C3 Ta2 V1 (space group Immm, No. 71)
functional: r²SCAN
volume: 10.5 Å³/atom

C3 Ge2 Si4 Sn1 (space group R3m, No. 160)
functional: GFN1-xTB (tight binding)
volume: 15.6 Å³/atom

yttrium orthoaluminate (YAlO3) (space group Pnma, No. 62), -1% axial strain in the [001] direction
functional: GGA-PBEsol
volume: 10.1 Å³/atom
experiment: unstrained YAlO3 (P63/mmc): volume = 12.34 Å³/atom (diffraction)

B2 MnPd (space group Pm-3m, No. 221)
functional: LDA
remark: not the ground state
density of states within about 0.2 eV of the Fermi level: 0.661 states/eV per atom
spin polarisation near the Fermi level: -59.49 %
largest spin moment on one atom: 3.692 μB
experiment: MnPd (CuAuI type, P4/mmm): ordered moment = 4.4 μB (for Mn, 298 K, neutron diffraction)

Cu1 Ge1 In2 O6 (space group P-6m2, No. 187)
functional: r²SCAN
density of states within about 0.2 eV of the Fermi level: 0.080 states/eV per atom
spin polarisation near the Fermi level: -48.27 %
largest spin moment on one atom: 0.734 μB

VWMo2S8 (space group P-6m2), on the lattice of TaWMo2S8
functional: PBE+D3(BJ)
mean distance to the nearest neighbour: 2.399 Å
mean distance from the V site to its 6 nearest neighbours: 2.361 Å

Bi1 Cl2 Pr1 Se2 (space group P4mm, No. 99)
functional: PBE+D3(BJ)
lattice constant a: 4.308 Å
lattice constant c: 7.844 Å
density: 6.600 g/cm³
mean distance to the nearest neighbour: 2.824 Å

Ge1 Si1 (space group R3m, No. 160), (11-20) biaxial strain, ε_∥ = +1%, ε_⊥ = 0
functional: GFN1-xTB (tight binding)
energy relative to the unstrained cell: 2.539 meV/atom
mean in-plane stress, positive in tension: 1.719 GPa

C1 Ge3 O8 (space group C2, No. 5)
functional: GGA-PBEsol
shear modulus (Hill average): 32.74 GPa
Young's modulus (Hill average): 75.31 GPa

Cl1 H1 Li2 (space group R-3m, No. 166), +1% axial strain in the [1-100] direction
functional: PBE0@PBE
calculated smallest direct gap: 5.734 eV

Ag3 Au1 Cu2 Sn2 (space group Pm, No. 6)
functional: PET-MAD-S 1.6 (machine-learned potential)
shear modulus (Hill average): 19.68 GPa
Young's modulus (Hill average): 55.12 GPa

cubic perovskite calcium zirconium oxide
functional: r²SCAN
lattice constant a: 4.112 Å
density: 4.283 g/cm³
mean distance to the nearest neighbour: 2.226 Å
shortest distance from Zr to its first shell of neighbours: 2.056 Å
longest distance from Zr to its first shell of neighbours: 2.056 Å
experiment: a = 4.02 Å (diffraction); CaZrO3 (perovskite type, Pnma): density = 4.621 g/cm³ (X-ray cell volume)

rock-salt lithium iodide, (001)-plane biaxial strain: -2%
functional: GGA-PBEsol
volume: 25.0 Å³/atom
experiment: unstrained LiI (Fm-3m): volume = 27.00 Å³/atom (diffraction)

Cd1 In4 Se8 Zn1 (space group C2, No. 5), -0.5% axial strain in the [001] direction
functional: LDA
mean electron mass: 0.10 m_e

InGaP2 (space group P3m1)
functional: PBE+D3
calculated band gap: 0.49 eV
experiment: InGaP2 (alloy, F-43m): band gap = 1.9 eV (295 K)

molybdenum diselenide (MoSe2), freestanding sheet
functional: HSE
calculated band gap: 1.90 eV